First-principles data

When rock-salt CaO (Fm-3m) (-3.6% biaxial strain in the (110) plane) is calculated with HSE12, the volume per atom is 13.1 Å^3/atom. Experiment gives unstrained CaO (Fm-3m) a volume of 13.97 Å³/atom (293 K, diffraction). When Cu3TaSe4 (I-42m, No. 121) is calculated with r2SCAN, the volume per atom is 21.8 Å^3/atom. We ran PET-OMAD-S (machine-learned potential) on Zr3Sn3Ta2N2 (Fmmm) and found that its volume per atom is 17.9 Å^3/atom. We ran PBEsol on Ti2Cu3 (I4/mmm, No. 139) (+2.25% shear strain between [001] and [100]) and found that its density of states within about 0.2 eV of the Fermi energy is 0.920 states/eV per atom, its spin polarization near the Fermi level is -3.93 %, its maximum local spin moment is 0.259 Bohr magnetons, its total energy per atom referenced to zero strain is 1.642 meV per atom and its stress in shear is 1.739 GPa.